First-principles data

compound	space group	case	theory	volume [Å3/atom]	measured
beryllium gallium telluride Be2Ga2Te5	#5	-	r2SCAN meta-GGA	27.7	-
In4Ga3Se3	P-3	-	r2SCAN+rVV10	25.4	-
SbAsO4	P21/m	-	rev-vdW-DF2	15.0	volume = 14.65 Å³/atom (diffraction)
shandite Co3In2S2	-	-	r2SCAN meta-GGA	15.9	volume = 15.93 Å³/atom (diffraction)
F1 N1 O1 Y2	#164	-	r2SCAN+rVV10	13.8	-
rubidium tin sulfide Rb2SnS2	#6	-	r2SCAN+rVV10	34.4	-
Br1 Cl1 S3	#7	-	r2SCAN+rVV10	27.1	-
yttrium carbide YC3	#63	-	r2SCAN meta-GGA	11.6	-
Ba1 Cl1 N1 Sr1	#160	-	r2SCAN+rVV10	24.8	-
NaZnAsO4 (sodium zinc arsenate)	#82	-	DFT (PBEsol)	14.4	-
Ge1 Na2 O4 Sr1	#36	-	r2SCAN meta-GGA	13.7	-
Hf1 S4 Sb2 Se1	#12	NSP calculation	r2SCAN+rVV10	24.2	-
B1 F6 K2 Na1	#121	-	r2SCAN meta-GGA	15.0	-
HfWC2	R-3m	-	r2SCAN meta-GGA	11.3	-
Li4Br3Cl	Pm-3m	-	r2SCAN+rVV10	19.2	-
Br3 Ge1 Na1	#148	-	r2SCAN+rVV10	30.4	-
ordered Hf0.5Zr0.5N	#194	-	r2SCAN meta-GGA	11.8	-
O3 P2 S2	#146	-	r2SCAN meta-GGA	17.2	O3 P2 S2 (I-4c2): volume = 20.20 Å³/atom (diffraction)
lanthanum iridium iodide La2IrI	#164	-	r2SCAN+rVV10	32.0	-
O11 P2 Si2 Zn2	#5	-	r2SCAN meta-GGA	14.3	-
ordered Sn0.5Ge0.5Se	#166	-	r2SCAN+rVV10	24.2	-
ZnTe (zinc telluride)	#216	-	r2SCAN meta-GGA	28.6	volume = 28.22 Å³/atom (diffraction)
ordered Mg0.2Zn0.8Ag	#20	-	r2SCAN meta-GGA	16.0	-
Li-Mo-Ru-Al compound Li2MoRuAl4	#65	-	r2SCAN meta-GGA	13.9	-
Y-Be-Al compound YBe2Al2	#139	-	r2SCAN meta-GGA	15.7	-
Br1 Ge1 I1	#62	-	r2SCAN+rVV10	32.4	-
lithium gold iodide Li2AuI3	#21	-	r2SCAN+rVV10	32.7	-
Cs3PO4 (tricesium phosphate)	#160	-	DFT (PBEsol)	21.8	-
Li2UMo2O10	P-1	-	r2SCAN meta-GGA	15.2	volume = 15.17 Å³/atom (diffraction)
radium calcium lead fluoride RaCaPb2F8	#123	-	r2SCAN meta-GGA	17.3	-
cubic perovskite rubidium lead trichloride	-	-	r2SCAN+rVV10	35.4	-
sodium lutetium fluoride Na3LuF6	#14	-	r2SCAN meta-GGA	12.1	-